Calculated properties

In2BP3O12 (No. 176)
functional: DFT (PBE)
unit-cell parameter a: 8.317 Å
c-axis lattice parameter: 7.899 Å
observed: a = 8.17, c = 7.737 Å (293 K, diffraction)

MgO
functional: vdW-DF-cx
G (polycrystalline average): 125 GPa
Young's modulus (isotropic average): 295 GPa
isotropic transverse contraction ratio: 0.178
elastic modulus C11: 287 GPa
elastic modulus C12: 85.6 GPa
elastic modulus C13: 85.6 GPa
observed: shear modulus 131 GPa, Young's modulus 305 GPa (polycrystal, fully dense), Poisson's ratio 0.182 (periclase, 298 K, isotropic average from single crystal, ultrasonic interferometry), C11 296 GPa (single crystal, 298 K), C12 95.1 GPa (rock salt, single crystal, 300 K, Brillouin light scattering with XRD)

B32 AlLi
functional: DFT (r2SCAN)
formation energy per atom: -0.19 eV atom⁻¹
observed: formation enthalpy -48.1 kJ/mol, or -0.249 eV/atom (298 K)

marcasite-type OsP2
functional: rev-vdW-DF2
unit-cell parameter a: 5.124 Å
unit cell dimension b: 5.927 Å
c-axis lattice parameter: 2.939 Å
observed: a = 5.101, b = 5.902, c = 2.918 Å (on the paper's own axes)

PtLa (No. 63)
functional: AM05
unit-cell parameter a: 3.934 Å
unit cell dimension b: 10.974 Å
c-axis lattice parameter: 4.506 Å
observed: a = 3.974, b = 11.037, c = 4.558 Å (on the paper's own axes)

TaCl4 (No. 12)
functional: hybrid DFT (HSE06)
unit-cell parameter a: 13.514 Å
unit cell dimension b: 6.783 Å
c-axis lattice parameter: 8.796 Å
β: 130.48 °
observed: a = 11.898, b = 6.775, c = 8.145 Å (diffraction cell quoted from ICSD 402406, on the paper's own axes)

rock-salt CaTe, on the r2SCAN+rVV10 structure
functional: QSGW with the vertex
calculated smallest valence-to-conduction band separation at the same k-point: 4.07 eV

orthorhombic SiSe2 (Ibam)
functional: revTPSS
remark: it relaxed far from the starting structure
mean atomic volume: 45.8 Å3/atom
observed: volume 28.25 Å³/atom (diffraction)

double perovskite FeNaCs2Cl6 (No. 225)
functional: hybrid DFT (HSE06)
remark: the highest of several
longitudinal-optical (LO) phonon frequency at the Brillouin zone center: 292 cm-1

AlB2-type HfB2 (P6/mmm)
functional: r2SCAN+rVV10
unit-cell parameter a: 3.132 Å
c-axis lattice parameter: 3.471 Å
observed: a = 3.14, c = 3.48 Å (powder)

Heusler TiRu2Si
functional: DFT (PBEsol)
calculated band gap: 0.00 eV
observed: band gap 0.24 eV (polycrystal)

TiN
functional: RPBE
remark: without LO-TO splitting
maximum zone-center phonon frequency (no LO-TO splitting): 488 cm-1